Within PET-OMat-S (machine-learned potential), CaAu2P in Cm is found to have a shear modulus (Hill average) of 16.88 GPa, a Young's modulus (Hill average) of 47.01 GPa, a Poisson's ratio (Hill average) of 0.393, a longitudinal speed of sound in a polycrystal of 3.318 km/s, a transverse speed of sound in a polycrystal of 1.394 km/s and an elastic Debye temperature of 166.9 K. KTlInTaSe4 in I222 was studied in PBEsol, where its shear modulus (Hill average) equals 6.43 GPa, its Young's modulus (Hill average) equals 17.51 GPa, its highest zone-centre vibration of the computed cell equals 274.0 cm⁻¹, its energy of mixing from KTl2TaSe4 and KIn2TaSe4 in the I-42m structure equals -1.351 meV/atom, its Poisson's ratio (Hill average) equals 0.362 and its longitudinal speed of sound in a polycrystal equals 2.234 km/s. Within PET-MAD-S 1.6 (machine-learned potential), Be2CdZnSe2S2 in C2 is found to have a shear modulus (Hill average) of 36.94 GPa, a Young's modulus (Hill average) of 94.62 GPa, a Poisson's ratio (Hill average) of 0.281, a longitudinal speed of sound in a polycrystal of 5.222 km/s, a transverse speed of sound in a polycrystal of 2.883 km/s and an elastic Debye temperature of 355.2 K. InAl2As3 in Imm2 was studied in PET-OMAD-S (machine-learned potential), where its shear modulus (Hill average) equals 30.71 GPa, its Young's modulus (Hill average) equals 79.10 GPa, its Poisson's ratio (Hill average) equals 0.288, its Vickers hardness (empirical estimate) equals 4.638 GPa, its longitudinal speed of sound in a polycrystal equals 4.815 km/s and its transverse speed of sound in a polycrystal equals 2.629 km/s. Within PBEsol, Li3Nb2VCo3Al3 in Imm2 is found to have a shear modulus (Hill average) of 98.31 GPa, a Young's modulus (Hill average) of 242.9 GPa, a highest zone-centre vibration of the computed cell of 537.1 cm⁻¹, an energy of mixing from LiNbCoAl and LiVCoAl in the F-43m structure of 8.290 meV/atom, a Poisson's ratio (Hill average) of 0.235 and a longitudinal speed of sound in a polycrystal of 7.037 km/s. Within PET-MAD-S 1.6 (machine-learned potential), Zr2Pt2GeSn in R3m is found to have a shear modulus (Hill average) of 53.01 GPa, a Young's modulus (Hill average) of 140.5 GPa, an elastic constant C11 of 209.7 GPa, an elastic constant C12 of 99.20 GPa, an elastic constant C13 of 92.72 GPa and an elastic constant C33 of 217.6 GPa. Within PET-OMAD-S (machine-learned potential), ScMoSnN in P-3m1 is found to have a shear modulus (Hill average) of 60.49 GPa, a Young's modulus (Hill average) of 157.3 GPa, an elastic constant C11 of 196.4 GPa, an elastic constant C12 of 104.5 GPa, an elastic constant C13 of 90.08 GPa and an elastic constant C33 of 222.4 GPa. Within PET-OMAD-S+D3(BJ) (machine-learned potential), Ag2Ga2Te3S in C2 is found to have a shear modulus (Hill average) of 15.47 GPa, a Young's modulus (Hill average) of 40.96 GPa, a highest zone-centre vibration of the computed cell of 329.6 cm⁻¹, an energy of mixing from AgGaS2 and AgGaTe2 in the I-42d structure of 12.02 meV/atom, a Poisson's ratio (Hill average) of 0.324 and a longitudinal speed of sound in a polycrystal of 3.107 km/s. zinc-blende beryllium telluride was studied in PBEsol, where its shear modulus (Hill average) equals 40.68 GPa, its Young's modulus (Hill average) equals 99.65 GPa, its elastic constant C11 equals 99.95 GPa, its elastic constant C12 equals 40.54 GPa and its elastic constant C44 equals 50.22 GPa. When BeTe (F-43m) is measured, the C11 is 89 GPa (film, Raman frequencies of folded acoustic phonons). NaLiNi2O4 in P-1 was studied in PET-OMat-S (machine-learned potential), where its shear modulus (Hill average) equals 71.65 GPa, its Young's modulus (Hill average) equals 176.3 GPa, its highest zone-centre vibration of the computed cell equals 580.5 cm⁻¹, its energy of mixing from NaNiO2 and LiNiO2 in the P21/c structure equals 18.37 meV/atom, its Poisson's ratio (Hill average) equals 0.231 and its longitudinal speed of sound in a polycrystal equals 6.660 km/s. Sc6LiCd2Ga3 in Immm was studied in PET-OMAD-S (machine-learned potential), where its shear modulus (Hill average) equals 37.19 GPa, its Young's modulus (Hill average) equals 94.74 GPa, its highest zone-centre vibration of the computed cell equals 358.1 cm⁻¹, its energy of mixing from Sc2CdGa and Sc2LiGa in the Fm-3m structure equals -5.550 meV/atom, its Poisson's ratio (Hill average) equals 0.274 and its longitudinal speed of sound in a polycrystal equals 4.838 km/s. CaTlInBr2Cl2 in Cm was studied in PET-OMAD-S (machine-learned potential), where its shear modulus (Hill average) equals 7.03 GPa, its Young's modulus (Hill average) equals 17.55 GPa, its highest zone-centre vibration of the computed cell equals 230.4 cm⁻¹, its energy of mixing from CaTlInBr4 and CaTlInCl4 in the Cm structure equals 2.363 meV/atom, its Poisson's ratio (Hill average) equals 0.249 and its longitudinal speed of sound in a polycrystal equals 2.161 km/s. In2PbBr6 in R3 was studied in PET-MAD-S 1.6 (machine-learned potential), where its shear modulus (Hill average) equals 3.45 GPa, its Young's modulus (Hill average) equals 9.39 GPa, its elastic constant C11 equals 15.12 GPa, its elastic constant C12 equals 9.82 GPa, its elastic constant C13 equals 8.20 GPa and its elastic constant C33 equals 17.69 GPa. WVSi4 in P4/nmm was studied in PET-OMat-S (machine-learned potential), where its shear modulus (Hill average) equals 142.0 GPa, its Young's modulus (Hill average) equals 340.8 GPa, its elastic constant C11 equals 302.9 GPa, its elastic constant C12 equals 159.9 GPa, its elastic constant C13 equals 97.57 GPa and its elastic constant C33 equals 389.1 GPa. Within PBEsol, MgHg2Se2Te in Cm is found to have a shear modulus (Hill average) of 13.69 GPa, a Young's modulus (Hill average) of 37.31 GPa, a Poisson's ratio (Hill average) of 0.363, a longitudinal speed of sound in a polycrystal of 3.103 km/s, a transverse speed of sound in a polycrystal of 1.439 km/s and an elastic Debye temperature of 155.7 K. Within PBEsol, K4ZnSb2 in R-3m is found to have a shear modulus (Hill average) of 5.80 GPa, a Young's modulus (Hill average) of 15.24 GPa, an elastic constant C11 of 24.59 GPa, an elastic constant C12 of 7.79 GPa and an elastic constant C13 of 5.92 GPa. Within PBEsol, SrCaAg2P2 in P-3m1 is found to have a shear modulus (Hill average) of 40.11 GPa, a Young's modulus (Hill average) of 100.3 GPa, an elastic constant C11 of 158.1 GPa, an elastic constant C12 of 62.00 GPa and an elastic constant C13 of 32.57 GPa. Within PET-OMat-S (machine-learned potential), Na3EuBi2S6 in C2/m is found to have a shear modulus (Hill average) of 23.00 GPa, a Young's modulus (Hill average) of 57.88 GPa, a highest zone-centre vibration of the computed cell of 238.8 cm⁻¹, an energy of mixing from NaEuS2 and NaBiS2 in the R-3m structure of -9.387 meV/atom, a Poisson's ratio (Hill average) of 0.258 and a longitudinal speed of sound in a polycrystal of 3.872 km/s. Within MACE-MPA-0 (machine-learned potential), CdZn4O5 in I-4m2 is found to have a shear modulus (Hill average) of 33.52 GPa, a Young's modulus (Hill average) of 91.79 GPa, an elastic constant C11 of 180.3 GPa, an elastic constant C12 of 65.15 GPa, an elastic constant C13 of 105.2 GPa and an elastic constant C33 of 141.3 GPa. strontium gallate in Pnma was studied in MACE-MPA-0 (machine-learned potential), where its shear modulus (Hill average) equals 70.33 GPa, its Young's modulus (Hill average) equals 181.9 GPa, its Poisson's ratio (Hill average) equals 0.293, its longitudinal speed of sound in a polycrystal equals 6.301 km/s, its transverse speed of sound in a polycrystal equals 3.409 km/s and its elastic Debye temperature equals 503.1 K. Within PET-OMat-S (machine-learned potential), NbFePtPd in I-4m2 is found to have a shear modulus (Hill average) of 71.89 GPa, a Young's modulus (Hill average) of 190.9 GPa, an elastic constant C11 of 248.9 GPa, an elastic constant C12 of 176.4 GPa, an elastic constant C13 of 151.0 GPa and an elastic constant C33 of 217.7 GPa. Within PBEsol, LiLu2NbO6 in R3 is found to have a shear modulus (Hill average) of 53.92 GPa, a Young's modulus (Hill average) of 129.5 GPa, an elastic constant C11 of 209.2 GPa, an elastic constant C12 of 88.22 GPa and an elastic constant C13 of 23.69 GPa. chalcopyrite copper indium diselenide was studied in PET-OMAD-S (machine-learned potential), where its shear modulus (Hill average) equals 20.03 GPa, its Young's modulus (Hill average) equals 54.09 GPa, its elastic constant C11 equals 74.23 GPa, its elastic constant C12 equals 51.88 GPa, its elastic constant C13 equals 53.17 GPa and its elastic constant C33 equals 76.46 GPa. When it is measured, the shear modulus is 21.81 GPa (polycrystal, 295 K, from pulse-echo speeds of sound) and the Young's modulus is 68.8 GPa (chalcopyrite, ultrasound). CsGeSbBr6 in P312 was studied in PBEsol, where its shear modulus (Hill average) equals 3.66 GPa, its Young's modulus (Hill average) equals 9.97 GPa, its elastic constant C11 equals 20.17 GPa, its elastic constant C12 equals 12.39 GPa and its elastic constant C13 equals 9.13 GPa. Within PET-MAD-S 1.6+D3(BJ) (machine-learned potential), AsP3Te6 in Cm is found to have a shear modulus (Hill average) of 18.49 GPa, a Young's modulus (Hill average) of 43.88 GPa, a highest zone-centre vibration of the computed cell of 299.2 cm⁻¹, an energy of mixing from As2Te3 and P2Te3 in the C2/m structure of -0.259 meV/atom and a Poisson's ratio (Hill average) of 0.187. Within r2SCAN, β-tellurium trioxide is found to have a shear modulus (Hill average) of 117.5 GPa, a Young's modulus (Hill average) of 263.0 GPa, an elastic constant C11 of 235.1 GPa, an elastic constant C12 of -19.59 GPa, an elastic constant C13 of 93.56 GPa and an elastic constant C33 of 302.0 GPa. Mg2SiGeO6 in C2/m was studied in PBEsol, where its shear modulus (Hill average) equals 95.21 GPa, its Young's modulus (Hill average) equals 245.5 GPa, its highest zone-centre vibration of the computed cell equals 768.1 cm⁻¹, its energy of mixing from MgSiO3 and MgGeO3 in the Cmcm structure equals 9.088 meV/atom, its Poisson's ratio (Hill average) equals 0.289 and its longitudinal speed of sound in a polycrystal equals 8.266 km/s. gallium nitride in Cmc21 was studied in r2SCAN, where its shear modulus (Hill average) equals 112.9 GPa, its Young's modulus (Hill average) equals 284.1 GPa, its highest zone-centre vibration of the computed cell equals 696.7 cm⁻¹, its Poisson's ratio (Hill average) equals 0.259, its longitudinal speed of sound in a polycrystal equals 7.550 km/s and its transverse speed of sound in a polycrystal equals 4.309 km/s. When GaN (P63mc) is measured, the shear modulus is 123 GPa (isotropic average of measured elastic constants), the Young's modulus is 323 GPa (single crystal, 298 K), the Poisson's ratio is 0.183 (298 K), the longitudinal speed of sound is 7.8 km/s (from the single-crystal elastic constants) and the transverse speed of sound is 4.444 km/s (single crystal, average of measured single-crystal elastic constants). Within rigid-ion Morse (force field), LiZn2ScO4 in I-42m is found to have a shear modulus (Hill average) of 25.70 GPa, a Young's modulus (Hill average) of 71.95 GPa, an elastic constant C11 of 122.9 GPa, an elastic constant C12 of 114.3 GPa, an elastic constant C13 of 113.1 GPa and an elastic constant C33 of 165.4 GPa. Within PET-OMat-S (machine-learned potential), YFe2GeSi in I4mm is found to have a shear modulus (Hill average) of 65.46 GPa, a Young's modulus (Hill average) of 167.0 GPa, an elastic constant C11 of 216.2 GPa, an elastic constant C12 of 66.16 GPa, an elastic constant C13 of 96.74 GPa and an elastic constant C33 of 167.9 GPa. Nb6RhPt in Pm-3 was studied in PET-OMAD-S (machine-learned potential), where its shear modulus (Hill average) equals 74.69 GPa, its Young's modulus (Hill average) equals 198.2 GPa, its highest zone-centre vibration of the computed cell equals 263.9 cm⁻¹, its energy of mixing from Nb3Pt and Nb3Rh in the Pm-3n structure equals 1.138 meV/atom, its Poisson's ratio (Hill average) equals 0.326 and its longitudinal speed of sound in a polycrystal equals 5.236 km/s. Within PET-OMat-S (machine-learned potential), CaLaPtCu in P3m1 is found to have a shear modulus (Hill average) of 20.71 GPa, a Young's modulus (Hill average) of 55.62 GPa, an elastic constant C11 of 83.31 GPa, an elastic constant C12 of 45.99 GPa, an elastic constant C13 of 41.74 GPa and an elastic constant C33 of 106.2 GPa.